First-principles data

tetragonal thallium monosulfide in I4/mcm, No. 140 | r2SCAN+rVV10 | atomic volume: 25.8 A^3/atom [measured: volume 25.76 Å³/atom (diffraction)]
GdTi$_{4}$C$_{2}$O$_{4}$ in Cmc2$_{1}$, No. 36 | r²SCAN | atomic volume: 10.7 A^3/atom